* Ge4HfSnO8 in P2/m: r2SCAN average volume per atom 14.4 Å³ per atom
* monoclinic Li2GaAlO4 in C2/m, No. 12, under biaxial strain of +1% in the (001) plane: PBE electron band mass 0.45 m_e
* orthorhombic YLiS2O8 in Amm2, No. 38, under 5 GPa pressure: PBE0@PBE calculated smallest direct gap 8.366 eV
* rhombohedral LiBiSn2O6 in R3, No. 146, under 2 GPa pressure: HSE06@PBE calculated smallest direct gap 4.248 eV
* ThAl2 in P6/mmm, +1.2% uniaxial strain along [0001]: MACE-MPA-0 (machine-learned potential) average volume per atom 23.4 Å³ per atom; vs expt.: unstrained ThAl2 (P6/mmm): volume 23.13 Å³/atom (diffraction)
* trigonal SnSi7 in P3m1, No. 156, same cell size and shape as GeSi7: GFN1-xTB (tight binding) (remark: without LO-TO splitting) highest Γ-point phonon frequency 491 cm-1
* tetragonal perovskite barium titanate, (110) in-plane biaxial strain of +2.4%, no out-of-plane cell relaxation: PET-OMAD-S (machine-learned potential) strain-induced change in total energy 12.85 meV atom⁻¹, average in-plane stress (σ_xx + σ_yy)/2 (tensile > 0) 6.322 GPa
* trigonal InGa2Al3P6 in P31m, No. 157: PBE hole effective mass (harmonic mean over directions) 0.305 m_e, G_H 44.17 GPa, aggregate Young's modulus Y (VRH) 111.1 GPa, elastic modulus C11 141.5 GPa, elastic modulus C12 51.20 GPa
* HfTi3AlN3 in P-3m1, -0.5% uniaxial strain along [0001]: PBE average volume per atom 12.0 Å³ per atom
* tetragonal Hf3ZrO8 in I-42m, No. 121: HSE06@PBE calculated E_gap 6.41 eV
* trigonal Pt4S3Se5 in P3m1, No. 156, (0001) in-plane biaxial strain of +2.4%, no out-of-plane cell relaxation: r²SCAN+D3(BJ) calculated smallest direct gap 0.625 eV
* hexagonal Sc2Mg in P63/mmc, No. 194: SCAN calculated E_gap 0.00 eV
* O3-NaRuO2, -4.5% uniaxial deformation along [0001], cell otherwise fixed: PBE magnetization M 0.25 Bohr magnetons per atom
* ZrSi2-type hafnium digermanide: r2SCAN unit cell dimension a 3.783 Å, b-axis length 15.00 Å, c lattice constant 3.746 Å, D_calc 10.12 g/cm^3, nearest-neighbor distance averaged over all atoms 2.666 Å, shortest Ge nearest-neighbour distance 2.582 Å; vs expt.: a = 3.815, b = 15.004, c = 3.78 Å (diffraction, on the paper's own axes)
* TaMoN2 in P-6, +3% uniaxial strain along [11-20]: PET-OMat-S (machine-learned potential) average volume per atom 11.3 Å³ per atom
* trigonal Hf2SnO6 in P-3m1, No. 164, under 5 GPa pressure: PET-MAD-S 1.6+D3(BJ) (machine-learned potential) (remark: without LO-TO splitting) highest Γ-point phonon frequency 614 cm-1
* tetragonal K2ZrWO6 in P4/mmm, No. 123: PET-MAD-S 1.6 (machine-learned potential) average volume per atom 13.3 Å³ per atom
* hexagonal GST-147: PBE+D2 calculated E_gap 0.23 eV; vs expt.: GeSb4Te7 (amorphous): optical gap 0.5 eV (film, optical transmission)
* 2H-gallium phosphide, under biaxial strain of +1% in the (10-10) plane: CHGNet 0.3.0 (machine-learned potential) strain-induced change in total energy 1.299 meV atom⁻¹, average in-plane stress (σ_xx + σ_yy)/2 (tensile > 0) 0.914 GPa
* monoclinic K6S2HCl in C2, No. 5: PBEsol electron band mass 0.67 m_e
* hcp zirconium: SevenNet-0 (machine-learned potential) lowest zone-center optical phonon frequency (negative if imaginary) 57.42 cm-1
* cubic perovskite lead metastannate: PBEsol calculated smallest direct gap 2.375 eV; vs expt.: PbSnO3 (Fd-3m): band gap 2.8 eV (powder, UV-vis diffuse reflectance)
* cubic Ca6BiSbN2 in Fm-3m, No. 225: PET-OMat-S (machine-learned potential) G_H 47.77 GPa, aggregate Young's modulus Y (VRH) 110.9 GPa, elastic modulus C11 116.0 GPa, elastic modulus C12 23.81 GPa, elastic modulus C44 48.93 GPa, Voigt-Reuss-Hill Poisson ratio ν_VRH 0.161
* cubic Rb2WBr6 in Fm-3m, No. 225: PBE bulk modulus B_0 10 GPa